DFT results

DFT (r2SCAN) predicts that boron carbide (Cc) has a bulk modulus K of 246 GPa. Experiment gives B4C (R-3m) a bulk modulus of 240 GPa (ceramic, 298 K, sample density 2514 kg/m3, ultrasonic).
DFT (r2SCAN) gives Ruddlesden-Popper SrLa2Al2O7 a bulk modulus K of 177 GPa. When SrLa2Al2O7 (I4/mmm) is measured, the bulk modulus is 137 GPa.
DFT (r2SCAN) predicts that Li2NbN2F (P-3m1) has a bulk modulus K of 120 GPa.
DFT (r2SCAN) gives Sc4C3 (I4/mmm) a bulk modulus K of 132 GPa. Measurements on Sc4C3 (I-43d) find a bulk modulus of 157 GPa.
DFT (r2SCAN) predicts that CrB-type manganese monoboride has a bulk modulus K of 254 GPa.
r2SCAN+rVV10 predicts that CaCrSb (Pnma) has a bulk modulus K of 57 GPa.
DFT (r2SCAN) predicts that Ba3NF3 (P21/m) has a bulk modulus K of 47 GPa.
DFT (r2SCAN) predicts that Cu7MgRh6O14 (P-1) has a bulk modulus K of 172 GPa.